Calculated properties

## AgScInAl [Pmmm], -1.5% uniaxial strain along [010]
rSCAN results
density of states within about 0.2 eV of the Fermi energy: 0.497 states/eV per atom
average electron speed at the Fermi level: 6.480 10⁵ m/s

## Sn2C7Si [Cm]
PET-OMAD-S (machine-learned potential) results
bulk elastic modulus: 195 GPa

## Ni4Fe3Co [P4/mmm], [100], [001] shear strain component = +1.5%
DFT-r2SCAN results
density of states within about 0.2 eV of the Fermi energy: 0.597 states/eV per atom
electron spin polarization in an energy window around E_F: -59.31 %
maximum local spin moment: 3.026 μB

## TaMnNi2 [P4/mmm]
PBEsol+SOC results
net magnetic moment μ: 0.44 μB per atom

## Al4CuSb4Te [Cm]
DFT-PBEsol results
ΔE_f: -0.07 eV per atom

## tetradecafluoropentacene [P2_1/c]
r2SCAN+D3(BJ) results
mean atomic volume: 10.7 A^3/atom
measured: volume 11.07 Å³/atom (173 K, diffraction)

## Ni2PtSi [I-4m2]
DFT-r2SCAN results
mass density: 11.88 g/cm³
nearest-neighbor distance averaged over all atoms: 2.538 angstrom
unit-cell parameter a: 3.701 angstrom
cell length c: 6.951 angstrom
average nearest-neighbor distance at the 12-coordinate Si site: 2.565 angstrom

## GaAl4As4Sb [Imm2], +1.5% biaxial strain in the (001) plane, other dimensions held
DFT-PBEsol results
electron band mass: 0.09 m₀

## Ga2BaSe4 [Cccm], +1.5% (010) biaxial strain
SCAN results
electron band mass: 0.40 m₀

## NbRu2CoAl2 [Pmma]
AM05 results
density of states within about 0.4 eV of the Fermi energy: 0.391 states/eV per atom
maximum local spin moment: 0.000 μB

## SnNiRhLaSb [P4/nmm], -3% biaxial strain in (100), no Poisson relaxation
BEEF-vdW results
density of states within about 0.2 eV of the Fermi energy: 0.648 states/eV per atom
E_strain: 30.92 meV atom⁻¹
average in-plane stress (tensile positive): -8.310 GPa

## Ti2ZnGa [P4/mmm], +3.6% biaxial strain in the (001) plane
DFT-r2SCAN results
density of states within about 0.2 eV of the Fermi energy: 0.772 states/eV per atom
average electron speed at the Fermi level: 2.590 10⁵ m/s
E_strain: 12.11 meV atom⁻¹
average in-plane stress (tensile positive): 3.724 GPa

## Zn3AuSr4 [Pmm2]
DFT-HSE06 results
density of states within about 0.2 eV of the Fermi energy: 0.682 states/eV per atom

## InAlAg2STe3 [P1]
DFT-HSE06 results
electron band mass: 0.14 m₀

## Ir5Ni [Cmmm], on the lattice of Co5Ni
DFT (LDA) results
calculated E_g: 0.00 eV

## ZnTl2F4 [I4/mmm]
DD-PBE0 results
calculated E_g: 5.79 eV